Simulation summary

## Al<sub>7</sub>P<sub>2</sub>As<sub>5</sub> in Imm2, Sb on the As site (Sb<sub>As</sub>) (site 3 of 3), 1/10 substitution
r2SCAN meta-GGA results
lattice parameter a: 3.998 Å
lattice parameter b: 28.01 Å
c-axis length: 5.650 Å
mean dopant-site bond length (CN = 4): 2.607 Å
relative variation of the volume per atom: 1.847 %

## HfZrIr<sub>4</sub>Zn<sub>2</sub> in I-4m2
r2SCAN meta-GGA results
V/N: 16 Å3/atom

## Pb<sub>2</sub>SeTe in P4/nmm, (101) surface, 8.4 Å thick layer
r2SCAN meta-GGA results
calculated band gap: 0.8 eV
measured: bulk PbSe0.5Te0.5 (alloy, Fm-3m): band gap 0.3 eV (300 K, optical gap)

## Bi4SiGeO10 in Cm
evGW@r²SCAN results
calculated band gap: 4.2 eV